DFT results

MS2 run on WSnC2 [P3m1] finished: density of states within about 0.4 eV of the Fermi level = 0.410 states/eV per atom
GFN1-xTB (tight binding) run on Ga2AlAs3 [Cc, monoclinic] finished: shear modulus (Hill average) = 27.97 GPa, Young's modulus (Hill average) = 72.42 GPa, highest zone-centre vibration of the computed cell = 327.4 cm⁻¹, energy relative to the Imm2 order = -0.087 meV/atom
GGA-PBEsol run on TaSiC2 [P63mc] finished: volume = 12.2 Å³/atom
HSE run on LuScO3 [R3m, rhombohedral] finished: computed band gap = 4.75 eV
HSE run on LaInO3 [P3m1, trigonal] finished: computed band gap = 3.12 eV
DFT-LDA run on Bi2RuFeO6 [R3, rhombohedral], -1.5% uniaxial strain parallel to [0001] finished: net moment = 0.39 μB/atom
PBE0@PBE run on MoSSe, two-dimensional structure, -2% in-plane biaxial strain finished: computed band gap = 2.85 eV
MACE-MPA-0 (machine-learned potential) run on SnSiO4 [C2, monoclinic] finished: volume = 18.9 Å³/atom
PET-MAD-S 1.6+D3(BJ) (machine-learned potential) run on CdAs2O6 [P-31m], +1.5% biaxial strain in the (0001) plane, other dimensions held finished: energy relative to the unstrained cell = 7.459 meV/atom, mean in-plane stress, positive in tension = 7.015 GPa
GGA-PBE run on Ga3P2As [P3m1, trigonal] finished: shear modulus (Hill average) = 47.50 GPa, Young's modulus (Hill average) = 116.5 GPa, elastic constant C11 = 142.0 GPa, elastic constant C12 = 39.81 GPa, elastic constant C13 = 31.19 GPa
DFT-LDA run on ScAlSb2 [P4/mmm] finished: energy of formation = -0.43 eV/atom
rSCAN run on L10 FeNi, biaxial ε∥ = -1%, (001) plane finished: volume = 11.0 Å³/atom; vs expt.: unstrained FeNi (P4/mmm): volume 11.49 Å³/atom (diffraction)
DFT-LDA run on MoVS2Se2 [P3m1, trigonal] finished: density of states within about 0.2 eV of the Fermi level = 0.558 states/eV per atom, largest spin moment on one atom = 0.001 μB, spin polarisation near the Fermi level = -32.55 %
EAM (force field) run on CoPdCu [P-3m1], +1.5% biaxial strain in the (0001) plane, other dimensions held finished: energy relative to the unstrained cell = 6.315 meV/atom, mean in-plane stress, positive in tension = 5.109 GPa
GGA-PBEsol run on Hf2N2S [P6_3/mmc, hexagonal] finished: volume = 13.8 Å³/atom
PBE+D3(BJ) run on WSeS [P-6m2, hexagonal], biaxial ε∥ = +1.2%, (0001) plane finished: volume = 19.0 Å³/atom
MACE-MPA-0 (machine-learned potential) run on Li6CdZn [R-3m, rhombohedral] finished: bulk modulus = 18 GPa
LAK run on tetragonal rutile VO2, +3% uniaxial strain parallel to [100] finished: net moment = 0.33 μB/atom
PBE+D3 run on Mg4CBr4 [I4/mmm, tetragonal], under an applied pressure of 1.5 GPa finished: computed band gap = 1.13 eV
GGA-PBEsol run on Zn4S2TeSe [P-4m2] finished: mean electron mass = 0.12 m_e
PET-MAD-S 1.6 (machine-learned potential) run on LiFeP [P4/nmm, tetragonal], +3% uniaxial strain parallel to [001] finished: volume = 13.4 Å³/atom
GGA-PBE run on InCo3BiS2 [R-3m, rhombohedral], biaxial ε∥ = +1.5%, (0001) plane finished: density of states within about 0.2 eV of the Fermi level = 0.390 states/eV per atom, spin polarisation near the Fermi level = 47.44 %, largest spin moment on one atom = 0.351 μB
r²SCAN run on Ba2SnTiO6 [Fm-3m, cubic] finished: energy relative to the P4mm structure = -0.90 meV/atom
GGA-PBEsol run on cristobalite-type BPO4 [I-4] (remark: doubtful) finished: hole mass (harmonic mean over directions) = 3.685 m_e